MgZn2Cl6 (C2/m) by RS-DDH → calculated band gap 7.2 eV
InNi4Lu (No. 216) by HSE06 → calculated band gap 0.0 eV
Heusler InPd2Hf by r2SCAN+D3(BJ)-ATM → calculated band gap 0.0 eV [experiment: band gap = 0 eV (Heusler, a metal, no gap)]
Na2HgSiS4 (I-42m), -1.5% uniaxial strain along [110] by HISS → calculated band gap 2.9 eV
SiSn (P-6m2) by B3PW91 → calculated band gap 1.1 eV
Sr4Br3Cl5 (No. 6), applied [100]–[010] shear of +3.6% by DSH → calculated band gap 8.0 eV
KRb4H5 (No. 166), -3% biaxial strain in (0001), no Poisson relaxation by DSH → calculated band gap 5.8 eV
Mn2OSe (Fdd2) by r2SCAN50 → calculated band gap 5.0 eV
3R-NbSe2 (R3m), -1% biaxial strain in the (0001) plane by rVV10 → calculated band gap 0.0 eV [experiment: unstrained NbSe2 (2H, P63/mmc): band gap = 0 eV (a metal, no gap)]
LaKS2 (No. 194) by BEEF-vdW → calculated band gap 2.8 eV [experiment: LaKS2 (R-3m): band gap = 3.82 eV (doped, band edge in photoluminescence excitation)]
alpha-PbO (P4/nmm), +1.6% uniaxial strain along [100] by CAM-B3LYP → calculated band gap 4.5 eV [experiment: unstrained PbO (tetragonal, P4/nmm): band gap = 1.9 eV (indirect)]
Mo2SSeTe2 (R3m), +1.2% biaxial strain in the (0001) plane by HSE06 → calculated band gap 0.7 eV
Al4W2Nb5Ti (No. 107), applied [110]–[001] shear of +2.4% by mTASK → calculated band gap 0.0 eV
Ag3Au (No. 187) by r2SCAN → calculated band gap 0.0 eV
SnWS2Se2 (No. 164) by rVV10 → calculated band gap 0.0 eV
layered hexagonal MoMgN2, (0001)-plane biaxial strain: +1% by optB88-vdW → calculated band gap 0.6 eV
Cu8Ir (No. 139), +1.5% axial strain in the [110] direction by HSE06 → calculated band gap 0.0 eV
CrSnO4 (P213), on the lattice of WSnO4 by HSE06 → calculated band gap 3.3 eV
AlZnIrTi (No. 216), -1% axial strain in the [111] direction by r2SCAN → calculated band gap 0.4 eV
Mg2CdZn3O6 (P3m1), +1.6% biaxial strain in the (10-10) plane, other dimensions held by r2SCAN → calculated band gap 1.8 eV
B4PAsSb2 (Amm2) by WC → calculated band gap 0.6 eV
LaCuAuGe2 (F222) by HSE06 → calculated band gap 0.0 eV
CdHg2Zn2Se5 (I-4m2) by evGW@r2SCAN → calculated band gap 1.0 eV
GaAlLa2 (No. 6) by HSE03 → calculated band gap 0.0 eV